Computed values

At the r²SCAN0 level, Si2O3(SO4) in C2 shows a calculated Eg^dir of 8.74 eV, a calculated density of 2.34 g cm⁻³ and an E_hull (compound itself excluded from the hull) of 6 meV atom⁻¹.
At the HSE06 hybrid DFT level, Ba2YAlSe5 in P21/m shows a calculated Eg^dir of 1.87 eV.
At the HSE06 hybrid DFT level, Mn2AlSbO6 in R3 shows a calculated Eg^dir of 3.29 eV.
According to HSE06 hybrid DFT, vaterite CaCO3 (Ama2 model) has a calculated Eg^dir of 7.05 eV, a calculated density of 2.66 g cm⁻³ and an E_hull (compound itself excluded from the hull) of 48 meV atom⁻¹. In experiments on CaCO3 (R-3c), the density is 2.7102 g/cm³ (293 K).
According to HSEsol, Tl3TaS4 in P-43m has a calculated Eg^dir of 2.13 eV and a calculated density of 5.52 g cm⁻³. Experiment gives Tl3TaS4 (I-43m) a band gap of 2.7 eV (optical absorption edge).
At the HSE06 hybrid DFT level, Ba3AsAt3 in I4132 shows a calculated Eg^dir of 2.23 eV.
At the r2SCAN meta-GGA level, NaCrF3 in C2/c shows a calculated Eg^dir of 1.99 eV.
According to r²SCAN+rVV10, CsLaTe2 in R-3m has a calculated Eg^dir of 2.33 eV.
According to HSE06 hybrid DFT, Tl2LuF5 in Cmcm has a calculated Eg^dir of 4.58 eV.
According to HSE06 hybrid DFT, HfZrI6 in P31m has a calculated Eg^dir of 1.10 eV, a calculated density of 4.64 g cm⁻³ and an E_hull (compound itself excluded from the hull) of -2 meV atom⁻¹.
At the r²SCAN0 level, MgBe2O3 in Cmc2_1 shows a calculated Eg^dir of 8.59 eV, a calculated density of 3.12 g cm⁻³ and an E_hull (compound itself excluded from the hull) of 60 meV atom⁻¹.
According to r2SCAN meta-GGA, CsLi3(N3)4 in C2/m has a calculated Eg^dir of 3.22 eV.
According to HSE06 hybrid DFT, ZnMoO4 in P-43m has a calculated Eg^dir of 5.33 eV. As measured, ZnMoO4 (wolframite, P2/c) has a band gap of 3.22 eV.
According to HSE06 hybrid DFT, RbKSe in Pnma has a calculated Eg^dir of 3.00 eV.
At the PBE0 level, CaIrO3-type MgGeO3 shows a calculated Eg^dir of 5.56 eV, a calculated density of 5.31 g cm⁻³ and an E_hull (compound itself excluded from the hull) of 152 meV atom⁻¹. In the lab, MgGeO3 (Pbca) shows an optical gap of 5.68 eV (polycrystal, 295 K, diffuse reflectance). In the lab, MgGeO3 (ilmenite, R-3) shows a density of 4.97 g/cm³.
At the r2SCAN meta-GGA level, Zn2Mn7S9 in P3m1 shows a calculated Eg^dir of 2.20 eV.
According to r2SCAN meta-GGA, 1T-Li2NiO2 has a calculated Eg^dir of 2.98 eV.
According to HSE06 hybrid DFT, Rb2Ag2SiS4 in Fddd has a calculated Eg^dir of 3.51 eV.
According to r²SCAN+rVV10, NaOH·2H2O in Pmm2 has a calculated Eg^dir of 4.34 eV.
According to HSE06 hybrid DFT, CsAlTe2 in I4/mcm has a calculated Eg^dir of 2.97 eV.
According to HSE06 hybrid DFT, KInS2 in R-3m has a calculated Eg^dir of 3.11 eV.
According to HSE06 hybrid DFT, KBi2FeO6 in R3 has a calculated Eg^dir of 2.15 eV and a calculated density of 7.51 g cm⁻³.
According to HSEsol, NaInSe2 in I4/mcm has a calculated Eg^dir of 2.42 eV, a calculated density of 4.99 g cm⁻³ and an E_hull (compound itself excluded from the hull) of 22 meV atom⁻¹.
At the HSEsol level, Cs2Pd3Se5 in Cm shows a calculated Eg^dir of 1.84 eV, a calculated density of 5.28 g cm⁻³ and an E_hull (compound itself excluded from the hull) of 79 meV atom⁻¹.